Calculated properties

According to r²SCAN, BaO₉Sr₂Zr₃ [P-3m1] (on the lattice of BaSr2Ti3O9) has a calculated minimum vertical band gap of 4.125 eV. According to LAK, CdMg3Te4 [Cm] has a calculated minimum vertical band gap of 2.610 eV. In experiments on CdMg3Te4 (alloy, F-43m), the band gap is 2.8 eV (film). At the PBEsol level, HfO₉Pb₃TiZr [P3m1] (-1% biaxial strain in the (0001) plane) shows a calculated minimum vertical band gap of 2.846 eV. At the HSE06@PBE level, scheelite SrWO4 [I41/a] (-4.5% biaxial strain in the (001) plane, other dimensions held) shows a calculated minimum vertical band gap of 6.343 eV. According to PBEsol, a two-dimensional structure of calcium chloride (-1.2% biaxial strain in its plane) has a calculated minimum vertical band gap of 5.970 eV. At the PBE level, ordered TiPtSi₀.₅Ge₀.₅ [P-4m2] (+0.8% biaxial strain in the (001) plane) shows a calculated minimum vertical band gap of 0.844 eV. According to HSE06@PBE, ordered In₀.₅Ga₀.₅Se [R3m] (remark: doubtful: the step to a band edge, which was taken from another method's bands, may not hold here) has a calculated minimum vertical band gap of 0.746 eV. According to WC, Ba₂O₆PbTi [P4mm] has a calculated minimum vertical band gap of 1.274 eV. At the HSE06@PBE level, HgK₂O₂ [I4/mmm] (-2% biaxial strain in the (110) plane) shows a calculated minimum vertical band gap of 3.858 eV. At the HSE06@PBE level, ordered Cs₀.₇₅Rb₀.₂₅Cl [Cmmm] shows a calculated minimum vertical band gap of 6.213 eV. At the r2SCAN+SOC level, half-Heusler yttrium platinum antimonide (+1% biaxial strain in the (001) plane) shows a calculated minimum vertical band gap of 0.146 eV. In experiments on unstrained YPtSb (F-43m), the band gap is 0.16 eV (high-temperature resistivity). According to LAK, lithium bismuthate [R3c] (on the lattice of LiNbO3) has a calculated minimum vertical band gap of 1.631 eV. As measured, unstrained LiBiO3 (Pccn) has an optical gap of 1.63 eV (diffuse reflectance). According to MS2, strontium hafnate [P4/mbm] has a calculated minimum vertical band gap of 4.164 eV. As measured, SrHfO3 (Pnma) has a band gap of 6.1 eV (film, spectroscopic ellipsometry). According to PBEsol, pyrargyrite (silver thioantimonite) (-0.8% biaxial strain in the (0001) plane) has a calculated minimum vertical band gap of 0.913 eV. According to HSE06@PBE, ordered In₀.₅GaAl₀.₅O₃ [R3] (-3% biaxial strain in the (0001) plane) has a calculated minimum vertical band gap of 4.771 eV. At the LDA level, Pb3ZrTi2O9 [Pmm2] (+1% biaxial strain in the (010) plane) shows a calculated minimum vertical band gap of 2.179 eV. According to HSE06, ideal beta-cristobalite germanium dioxide has a calculated minimum vertical band gap of 5.188 eV. In the lab, GeO2 (rutile, P42/mnm) shows a band gap of 4.68 eV (10 K, optical absorption). At the PBEsol level, BaSc2Si2O8 [P-3] shows a calculated minimum vertical band gap of 4.716 eV. At the HSE06@PBE level, α-tungsten trioxide [P4/nmm] (+1.5% biaxial strain in the (001) plane) shows a calculated minimum vertical band gap of 2.163 eV. In experiments on unstrained WO3 (P21/c), the smallest direct gap is 3.5 eV (direct optical gap, photoelectrochemical). At the GW (G0W0@PBE) level, FHK₂ [P4/mmm] (+2% biaxial strain in the (110) plane) shows a calculated minimum vertical band gap of 7.207 eV. According to HSE06, BiGaO₃ [R-3c] has a calculated minimum vertical band gap of 3.533 eV. At the HSE06@PBE level, ordered WS₁.₅Se₀.₅ [P3m1] shows a calculated minimum vertical band gap of 1.702 eV. According to revPBE+D3(BJ), NaSSbSe [R3m] has a calculated minimum vertical band gap of 1.186 eV. At the PBE0 level, InGa2P3 [P3m1] shows a calculated minimum vertical band gap of 2.202 eV.